Calculated properties

[r2SCANh] CuAu-type In0.5Ga0.5P: calculated direct band gap = 1.89 eV, calculated band gap with SOC = 1.85 eV, crystallographic density Dx = 4.50 g/cm^3, energy above the lowest-energy combination of other phases = 29 meV per atom [measured: In0.5Ga0.5P (alloy, F-43m): band gap = 1.92 eV (298 K, totally disordered alloy, near 1:1 Ga:In), band gap = 1.85 eV (direct)]
[HSEsol] La6Zn2O6Te2Se3 (space group I-4m2): calculated direct band gap = 2.35 eV, crystallographic density Dx = 6.40 g/cm^3
[HSE06] radium hafnium sulfide (RaHfS3) (space group Pnma): calculated direct band gap = 1.78 eV
[HSE06] lutetium silver vanadium oxide (LuAgV2O7) (space group C2): calculated direct band gap = 4.00 eV, crystallographic density Dx = 5.08 g/cm^3, energy above the lowest-energy combination of other phases = 10 meV per atom
[HSE06] Sm(HSeO3)(SeO3)·2H2O (space group P212121) (remark: 4f levels left out): calculated direct band gap = 6.04 eV, calculated band gap with SOC = 5.98 eV
[r2SCAN+rVV10] In6AsP5 (space group C222): calculated direct band gap = 0.88 eV
[HSE06] BaCaLuSi2O2N2F5 (space group I-4): calculated direct band gap = 3.43 eV, calculated band gap with SOC = 2.55 eV
[HSE06] CuHg2GaS4 (space group I-4): calculated direct band gap = 1.02 eV, calculated band gap with SOC = 1.01 eV, crystallographic density Dx = 6.21 g/cm^3, energy above the lowest-energy combination of other phases = 7 meV per atom
[r2SCANh] yttrium bismuth tin oxide (YBiSn2O7) (space group Imma): calculated direct band gap = 4.19 eV, calculated band gap with SOC = 3.66 eV, crystallographic density Dx = 7.47 g/cm^3, energy above the lowest-energy combination of other phases = 12 meV per atom
[HSE06] silver beryllium gallium telluride (AgBeGaTe3) (space group P2_12_12_1): calculated direct band gap = 2.11 eV, calculated band gap with SOC = 1.72 eV
[HSE06] K3CaMg5Al3P8 (space group P1): calculated direct band gap = 2.35 eV
[HSE06] LiIn2AsTe2 (space group I-4m2): calculated direct band gap = 1.37 eV, calculated band gap with SOC = 1.14 eV
[HSE06] calcium gallium tin oxide (Ca3Ga2Sn3O12) (space group I4_1/acd): calculated direct band gap = 3.94 eV
[HSE06] bismuth niobium oxide (BiNbO4) (space group P2/c): calculated direct band gap = 3.32 eV [measured: BiNbO4 (P-1): optical gap = 3.36 eV (at an unstated temperature, by diffuse reflectance, on a polycrystal)]
[HSE06+D3] tin sulfide (SnS2) (space group R-3m): calculated direct band gap = 2.52 eV, calculated band gap with SOC = 2.16 eV, crystallographic density Dx = 4.65 g/cm^3, energy above the lowest-energy combination of other phases = -81 meV per atom [measured: SnS2 (CdI2 type, P-3m1): smallest direct gap = 2.88 eV (single crystal, forbidden direct transitions, optical absorption), band gap = 2.22 eV (single crystal, 300 K, indirect, allowed transitions, optical absorption); SnS2 (hexagonal, P-3m1): density = 4.5 g/cm³]
[HSE06] AlCr2VO6 (space group R3): calculated direct band gap = 3.13 eV